{"formula": "NbCrN2", "sg": "P3m1", "xc": "PBEsol", "density [g/cm³]": 6.298, "mean distance to the nearest neighbour [Å]": 1.907, "lattice constant a [Å]": 3.124, "lattice constant c [Å]": 5.395, "mean distance from the Cr site to its 4 nearest neighbours [Å]": 1.865}
{"formula": "Sc8AlInN10", "sg": "R-3m", "xc": "PBE", "volume [Å³/atom]": 11.4}
{"formula": "AgAlSSe", "sg": "Cc", "xc": "LDA", "volume [Å³/atom]": 21.9}
{"formula": "Ca3SiS", "sg": "P3m1", "case": "at p = 2 GPa", "xc": "HSEsol", "calculated band gap [eV]": 1.32}
{"formula": "W3Ge2Si4", "sg": "Fmm2", "case": "+1.6% (010) biaxial strain", "xc": "PBEsol", "volume [Å³/atom]": 14.3}
{"formula": "CoPdGeSi", "sg": "Pmn21", "xc": "SevenNet-0 (machine-learned potential)", "remark": "doubtful: it relaxed to a cell whose proportions differ from the given one's by over 8%; without LO-TO splitting", "highest zone-center phonon frequency [cm-1]": 374}
{"formula": "CdHgBe3Se5", "sg": "Imm2", "case": "[100] axis strained uniaxially by +1.2%", "xc": "MACE-MPA-0+D3(BJ) (machine-learned potential)", "volume [Å³/atom]": 21.2}
{"formula": "Al4AsPTe3", "sg": "P-6m2", "xc": "MACE-MPA-0 (machine-learned potential)", "volume [Å³/atom]": 26.9}
{"formula": "MnNbS4", "sg": "Amm2", "case": "+2.4% (100) biaxial strain", "xc": "LDA", "largest spin moment on one atom [μB]": 2.339}
{"formula": "ordered PbZr0.5Ti0.5O3", "sg": "Amm2", "xc": "LDA+U", "hole mass (harmonic mean over directions) [m_e]": 0.539}
{"formula": "SnSi2Ge3", "sg": "I-4m2", "xc": "LDA", "remark": "doubtful: the gap is so narrow that the bands may be inverted", "hole mass (harmonic mean over directions) [m_e]": 0.079}
{"formula": "CaPbS2", "sg": "P4/mmm", "case": "at the lattice parameters of CaPbSe2", "xc": "PBE", "remark": "doubtful", "mean electronic relative permittivity": 9.271, "long-wavelength refractive index (mean over directions)": 3.045}
{"formula": "Fe7Co4Ni3", "sg": "P4/mmm", "case": "at p = 16 GPa", "xc": "MEAM (force field)", "volume [Å³/atom]": 10.8}
{"formula": "MoSSe", "case": "two-dimensional structure", "xc": "PBEsol", "remark": "doubtful", "ionization energy [eV]": 6.03}
{"formula": "L12 ZrIr3", "xc": "PBE", "density of states within about 0.2 eV of the Fermi level [states/eV per atom]": 0.708, "mean Fermi velocity [10⁵ m/s]": 5.004}
{"formula": "nickel", "sg": "Fm-3m", "xc": "PBE", "elastic constant C11 [GPa]": 270.0, "elastic constant C12 [GPa]": 153.5, "elastic constant C44 [GPa]": 127.7, "Poisson's ratio (Hill average)": 0.291, "longitudinal speed of sound in a polycrystal [km/s]": 5.991, "transverse speed of sound in a polycrystal [km/s]": 3.251, "measured": "C11 = 250 GPa (single crystal, 298 K, demagnetised), C12 = 147.3 GPa (fcc), C44 = 123.5 GPa (single crystal, 298 K), Poisson's ratio = 0.3 (annealed), longitudinal speed of sound = 5850 m/s, transverse speed of sound = 2.96 km/s (293 K, isotropic solid)"}
{"formula": "AgCu3Mn2F12", "sg": "Cmmm", "xc": "PBE+U", "net magnetic moment [μB/atom]": 0.33}
{"formula": "ordered CsCl0.5Br0.5", "sg": "P4/mmm", "case": "-3% (001) biaxial strain", "xc": "PBEsol", "hole mass (harmonic mean over directions) [m_e]": 1.046, "energy relative to the unstrained cell [meV/atom]": 8.065, "mean in-plane stress, positive in tension [GPa]": -1.232}
{"formula": "Pt2Si", "sg": "I4/mmm", "case": "+1.5% uniaxial strain along [001], other dimensions held", "xc": "PBE", "remark": "without LO-TO splitting", "highest zone-center phonon frequency [cm-1]": 310}
{"formula": "GeSi3C", "sg": "Cm", "xc": "PBEsol", "lattice constant a [Å]": 18.57, "lattice constant b [Å]": 3.545, "lattice constant c [Å]": 5.097, "density [g/cm³]": 3.475, "mean distance to the nearest neighbour [Å]": 2.065, "β of the conventional cell [°]": 105.9}
{"formula": "thallium bismuth telluride", "sg": "R-3m", "xc": "HSE06@PBE", "calculated smallest direct gap [eV]": 0.723}
{"formula": "TiSi4C5", "sg": "R3m", "xc": "PBE", "formation energy [eV/atom]": -0.20}
{"formula": "B2 CdAu", "sg": "Pm-3m", "xc": "RPBE", "remark": "doubtful", "mean Fermi velocity [10⁵ m/s]": 15.06}
{"formula": "V6As5P", "sg": "P-62m", "case": "at p = 6 GPa", "xc": "PBEsol", "volume [Å³/atom]": 13.8}
{"formula": "bcc indium", "xc": "PBE", "volume [Å³/atom]": 27.6, "measured": "In (I4/mmm): volume = 26.14 Å³/atom (diffraction)"}
{"formula": "MgZn5S3Se3", "sg": "P3m1", "xc": "PET-MAD-S 1.6 (machine-learned potential)", "lowest optical phonon at the zone centre (negative if imaginary) [cm⁻¹]": 33.26}
{"formula": "Cd3PbS2Se2", "sg": "Pm", "xc": "PET-OMat-S (machine-learned potential)", "bulk modulus [GPa]": 42}
{"formula": "CdZnAsCl", "sg": "R3m", "xc": "PBE+SOC", "calculated band gap [eV]": 0.00}
{"formula": "B1 lead selenide", "xc": "PBE", "bulk modulus [GPa]": 47, "measured": "bulk modulus = 54 GPa (cubic, from elastic constants)"}
{"formula": "GeSi11", "sg": "R3", "xc": "LDA", "remark": "doubtful: the gap is so narrow that the bands may be inverted", "hole mass (harmonic mean over directions) [m_e]": 0.252}
{"formula": "TiSSe", "case": "two-dimensional structure, at the lattice parameters of MoSSe", "xc": "r²SCAN", "calculated smallest direct gap [eV]": 0.591}
{"formula": "Y2PN", "sg": "P4/mmm", "xc": "optB88-vdW", "density of states within about 0.2 eV of the Fermi level [states/eV per atom]": 0.067}